First-principles data

We ran vdW-DF-cx on lutetium manganite (space group P6_3cm) and found that its isotropic shear modulus is 74.0 GPa, its E_iso is 194 GPa, its Poisson's ratio (polycrystalline average) is 0.312, its elastic stiffness coefficient c11 is 229 GPa, its elastic stiffness coefficient c12 is 122 GPa and its elastic stiffness coefficient c13 is 131 GPa.
When holmium orthoferrite (HoFeO3) is calculated with r²SCAN+D3 (remark: in its own antiferromagnetic order; 4f moments left out), the net spin moment is 0.00 μB/atom. As measured, HoFeO3 (Pnma) has a saturation moment per atom of 0.0082 μB (orthoferrite, in a saturating field, weak ferromagnetic moment of canted antiferromagnet).
When orthorhombic silicon(IV) selenide is calculated with r²SCAN+D4, the V/N is 28.4 Å^3/atom. When it is measured, the volume is 28.28 Å³/atom (diffraction).
We ran revTPSS on B2 NiGa (space group Pm-3m) and found that its formation energy from the elements is -0.45 eV atom⁻¹. As measured, it has a formation enthalpy of -89.81 kJ/mol, or -0.4654 eV/atom (powder, 298 K, direct synthesis calorimetry).
When α-lithium iridate (space group C2/m) is calculated with AM05, the bulk modulus K is 123 GPa. Experiment gives it a bulk modulus of 106 GPa (single crystal, synchrotron single-crystal XRD to 3.8 GPa).
When cuprous thiocyanate (space group Pbca) is calculated with B3LYP, the calculated band gap is 3.91 eV. Measurements on CuSCN (phase not stated) find a band gap of 3.5 eV.
When EuCd2P2 (space group P-3m1) is calculated with B3LYP, the net spin moment is 1.40 μB/atom. As measured, EuCd2P2 (P-3m1) has a saturation moment per atom of 1.38 μB (trigonal CaAl2Si2-type, 1.8 K, magnetometry).
We ran rVV10 on ScAg2 (space group I4/mmm) and found that its V/N is 19.2 Å^3/atom.
When AlB2-type MgB2 (space group P6/mmm) is calculated with DFT-r2SCAN, the bulk modulus K is 154 GPa. In the lab, it shows a bulk modulus of 151 GPa (X-ray powder diffraction in diamond anvil cell).
We ran r²SCAN+D3 on Rb2In2(Te4O10)(TeO3)2 (space group P-1) and found that its V/N is 17.3 Å^3/atom. Measurements on it find a volume of 17.27 Å³/atom (298 K, diffraction).
We ran HSEsol on CsSCN (space group Pnma) and found that its formation energy from the elements is -0.46 eV atom⁻¹. Measurements on it find a formation enthalpy of -50 kcal/mol (298 K, thiocyanate).
When D03 Fe3Ga (space group Fm-3m) is calculated with LAK, the unit cell dimension a is 5.942 Å. In the lab, it shows a = 5.812 Å.